crystal  space group  case  theory  result  experimental value
orthorhombic ordered RbTe$_{0.5}$S$_{0.5}$  No. 62  -  hybrid DFT (HSE06)  calculated smallest direct band-gap energy E$_{g}$,dir 2.73 eV  -
cubic Ta$_{53}$Sn  No. 221  nonmagnetic calculation  DFT (r2SCAN)  cell volume per atom 18.1 Å³/atom  -
rhombohedral GdPt$_{5}$Sb(01$\bar{1}$5) slab  No. 148  -  DFT (r2SCAN)  γ$_{surf}$ 1.44 J/m2  -
orthorhombic Mg$_{2}$BiN(010) slab  No. 63  -  DFT (r2SCAN)  γ$_{surf}$ 0.29 J/m2  -
La2Ni3IrGe4  P4mm  (112) surface, no spin  DFT (r2SCAN)  γ$_{surf}$ 1.23 J/m2  -
rhombohedral Pd$_{3}$PtAl$_{3}$Si  No. 146  -  DFT (r2SCAN)  cell volume per atom 14.3 Å³/atom  -
rhombohedral ScOsP  No. 146  -  DFT (r2SCAN)  E$_{f}$ -1.09 eV atom⁻¹  -
orthorhombic CuHgSI  No. 33  -  DFT (r2SCAN)  magnetic moment per atom 0.00 μ_B/atom  -
orthorhombic Y$_{2}$TiO$_{5}$  No. 62  -  DFT (PBEsol)  surface energy weighted by Wulff facet area fractions 0.98 J/m2; Wulff area fraction of the main facet family 52 %; degree of flatness of the equilibrium particle shape 1.25; elongation of the equilibrium crystal shape 1.12; particle sphericity from the Wulff construction 0.86; 5 nm particle formation energy -3.415 eV atom⁻¹  -
monoclinic TaMoO$_{5}$  No. 15  -  DFT (r2SCAN)  cell volume per atom 12.1 Å³/atom  -
rhombohedral Bi2Te3  R-3m  -  DFT (r2SCAN)  cell volume per atom 36.5 Å³/atom  volume = 33.87 Å³/atom (diffraction)
cubic GdNi$_{4}$In(110) slab  No. 216  -  DFT (r2SCAN)  γ$_{surf}$ 1.70 J/m2  -
α-Zr$_{5}$Si$_{4}$(103) slab  -  -  DFT (r2SCAN)  γ$_{surf}$ 2.08 J/m2  -
monoclinic GeSiS$_{3}$  No. 14  -  r²SCAN+rVV10  S vacancy formation energy E$_{vac}$ at the surface 2.06 eV  -
Co4Rh  I4/m  -  DFT (r2SCAN)  elastic shear modulus 97 GPa; E-modulus 253 GPa  -
monoclinic Sr$_{4}$Nb$_{5}$O$_{15}$(111) slab  No. 12  -  r²SCAN+rVV10  γ$_{surf}$ 1.33 J/m2  -